Calculated properties

We ran PBE on sodium yttrium sulfide (NaYS2) in R-3m and found that its formation energy per atom is -1.87 eV atom⁻¹.
When manganese ruthenium platinum oxide (Mn6RuPtO2) in P4/mmm is calculated with PBEsol, the formation energy per atom is -0.33 eV atom⁻¹.
When the Au-In compound Au3In in Pmmn is calculated with LAK (remark: doubtful: it includes the strain energy of another functional's geometry), the formation energy per atom is -0.07 eV atom⁻¹.
When cobalt nickel silicide (Co4NiSi10) in R-3m is calculated with MACE-MPA-0 (machine-learned potential), the formation energy per atom is -0.47 eV atom⁻¹.
When chalcopyrite CdSiAs2 is calculated with PBEsol, the formation energy per atom is -0.09 eV atom⁻¹. In the lab, it shows a formation enthalpy of -74.5 kJ/mol.
When In4GaAlN6 in P3m1 is calculated with PBE (remark: doubtful: it includes the strain energy of another functional's geometry), the formation energy per atom is -0.12 eV atom⁻¹.
When strontium gallium zirconium oxide (SrGa2ZrO6) in R32 is calculated with PBEsol, the formation energy per atom is -2.49 eV atom⁻¹.
We ran PBEsol on the Ti-Mo-Pt compound Ti2MoPt in Fm-3m and found that its formation energy per atom is -0.67 eV atom⁻¹.
When In5P2AsSb2 in Cm is calculated with PBE+D3(BJ) (remark: doubtful: it includes the strain energy of another functional's geometry), the formation energy per atom is -0.10 eV atom⁻¹.
When paraelectric LiNbO3 is calculated with WC, the formation energy per atom is -2.68 eV atom⁻¹. In experiments on LiNbO3 (rhombohedral, R3c), the formation enthalpy is -1342 kJ/mol (powder, 298 K, oxide melt solution calorimetry with thermochemical cycle).
We ran PET-MAD-S 1.6 (machine-learned potential) on tantalum vanadium carbide (Ta4V3C7) in R-3m and found that its formation energy per atom is -0.66 eV atom⁻¹.
We ran r2SCAN on the La-Ag-Al compound La2Ag5Al in R-3m (remark: doubtful: it includes the strain energy of another functional's geometry) and found that its formation energy per atom is -0.22 eV atom⁻¹.
When ordered Sn0.5Ge0.5O in P4mm is calculated with rev-vdW-DF2, the formation energy per atom is -1.33 eV atom⁻¹.
We ran PBEsol on PdPt5GeSi5 in Pmm2 and found that its formation energy per atom is -0.62 eV atom⁻¹.
When GeSi7C8 in Cm is calculated with SevenNet-0 (machine-learned potential), the formation energy per atom is -0.19 eV atom⁻¹.
When HfSiC2 in P3m1 is calculated with revPBE (remark: doubtful: it includes the strain energy of another functional's geometry), the formation energy per atom is -0.11 eV atom⁻¹.